Computed values

PBE+D3(BJ) predicts that Mo2Se3Te [P3m1, trigonal] has an a-axis lattice constant of 3.331 Å, a lattice parameter c of 12.96 Å, a mass per unit volume of 7.416 g/cm3, an average nearest-neighbor distance of 2.562 Å, a shortest Se nearest-neighbour distance of 2.528 Å and a longest center-to-vertex distance in the Se coordination polyhedron of 2.540 Å.
SevenNet-0 (machine-learned potential) gives AlPSe4 [I222, orthorhombic] (remark: doubtful: it includes the strain energy of another functional's geometry) a formation energy from the elements of -0.40 eV per atom.
AM05 gives BST50 [P4/mmm, tetragonal] an electron effective mass m* of 0.56 m_0.
r2SCAN meta-GGA gives Pt6TiSi2 [P-6, hexagonal] (ε_biax = -2% in the (0001) plane) a volume of 14.9 Å³ per atom.
PET-OMat-S+D3(BJ) (machine-learned potential) predicts that BiAsSeTe2 [R3m, rhombohedral] has a Hill shear modulus of 20.53 GPa, a VRH Young's modulus of 52.30 GPa, an elastic stiffness constant C11 of 72.58 GPa, an elastic stiffness constant C12 of 19.41 GPa, an elastic stiffness constant C13 of 27.86 GPa and an elastic stiffness constant C33 of 52.57 GPa.
SevenNet-0 (machine-learned potential) predicts that Bi3AlO6 [R3, rhombohedral] has a lowest optical-branch frequency at the BZ center (negative for an imaginary mode) of 71.98 cm-1.
PBE+D3(BJ) gives SnSSe [P-3m1, trigonal] a B0 of 35 GPa.
DFT (PBEsol) gives Li2ZnTiH8 [P-1, triclinic] (uniaxial strain ε = +1.5% along [001]) a volume of 8.3 Å³ per atom.
GFN1-xTB (tight binding) predicts that GeSi2N4 [Pm, monoclinic] has a theoretical direct band gap of 3.960 eV.
DFT (PBEsol) predicts that FeCoGe2 [P21] has a volume of 12.1 Å³ per atom.
RPBE predicts that tantalum pentoxide [Pmm2, orthorhombic] (ε_biax = +1% in the (001) plane) has an electron effective mass m* of 0.56 m_0.
PBE0 predicts that tetragonal lead titanate [P4mm, tetragonal] (ε_biax = +2.4% in the (100) plane) has a theoretical direct band gap of 4.476 eV.
DFT-LDA gives aluminum niobate [Cmmm, orthorhombic] a transverse elastic wave velocity in the polycrystal of 4.953 km s⁻¹ and a ΘD (elastic) of 760.3 K.
DFT-LDA predicts that Al3Ga3N4As2 [P3m1, trigonal] has a volume of 13.9 Å³ per atom.
SevenNet-0 (machine-learned potential) gives LaNbO4 [Cmmm] a formation energy from the elements of -2.92 eV per atom.
DFT (PBEsol) predicts that TaHfCN [R3m, rhombohedral] has a density of electronic states g(E) within roughly 0.2 eV on either side of the Fermi level of 0.289 states/eV per atom and an average band velocity magnitude at EF of 7.824 10⁵ m/s.
revPBE predicts that Pt2GeSi [Pmn21, orthorhombic] (remark: doubtful: it includes the strain energy of another functional's geometry) has a formation energy from the elements of -0.52 eV per atom.
DFT (PBEsol) predicts that HfTi3O8 [Pm, monoclinic] (ε_biax = -2% in the (001) plane) has an electron effective mass m* of 2.23 m_0.
r2SCAN meta-GGA gives CdI2-type hafnium disulfide (ε_biax = +1.5% in the (0001) plane) a theoretical energy band gap of 1.03 eV. When unstrained HfS2 (CdI2-type layered hexagonal, P-3m1) is measured, the band gap is 2.01 eV (single crystal, 300 K, optical absorption).
rSCAN predicts that sinoite (disilicon dinitride oxide) (ε_biax = +1% in the (001) plane) has a theoretical direct band gap of 5.308 eV.
DFT-LDA gives Cr2As [P4/nmm, tetragonal] (ε_biax = -2% in the (001) plane) an a-axis lattice constant of 3.389 Å, a lattice parameter c of 6.266 Å, a mass per unit volume of 8.254 g/cm3, an average nearest-neighbor distance of 2.394 Å, a shortest Cr nearest-neighbour distance of 2.393 Å and a longest center-to-vertex distance in the Cr coordination polyhedron of 2.668 Å. Experiment gives unstrained Cr2As (P4/nmm) a density of 7.04 g/cm³. Experiment gives unstrained Cr2As (tetragonal, P4/nmm) a = 3.62, c = 6.353 Å.
MACE-MPA-0 (machine-learned potential) predicts that Pb2ZrHfO6 [P4/mmm] (on the lattice of Pb2ZrTiO6) has a B0 of 216 GPa.
DFT (PBEsol) predicts that rubidium trisulfide [Cmc21, orthorhombic] has a mass per unit volume of 3.037 g/cm3, an average nearest-neighbor distance of 2.557 Å, an a-axis lattice constant of 7.355 Å, a lattice constant b of 10.47 Å, a lattice parameter c of 7.586 Å and a mean first-shell distance ⟨R⟩ for the Rb site of 3.406 Å. In experiments on it, the density is 2.68 g/cm³ and a = 7.513, b = 10.375, c = 7.769 Å (diffraction, on the paper's own axes).
DFT (PBEsol) gives HfSiC2 [R3m, rhombohedral] a theoretical direct band gap of 1.207 eV.